DFT results

| compound | symmetry | system | functional | remark | result | expt. |
|---|---|---|---|---|---|---|
| Bi2Se2Te | #160 | +2% biaxial strain parallel to (0001) | CHGNet 0.3.0+D3(BJ) (machine-learned potential) | doubtful: it relaxed to a cell whose proportions differ from the given one's by over 8% | V/N 29.5 Å³/atom | unstrained Bi2Se2Te (R-3m): volume 29.43 Å³/atom (diffraction) |
| Hf5Te4 | #87 | - | PET-MAD-S 1.6 (machine-learned potential) | - | V/N 24.2 Å³/atom | - |
| Sb3Se4 | R-3m | - | r2SCAN+D4 | doubtful: it includes the strain energy of another functional's geometry | formation energy from the elements -0.17 eV per atom | - |
| Cu3P (tricopper phosphide) | #221 | - | PBEsol | - | V/N 20.1 Å³/atom | Cu3P (P63cm): volume 12.48 Å³/atom (diffraction) |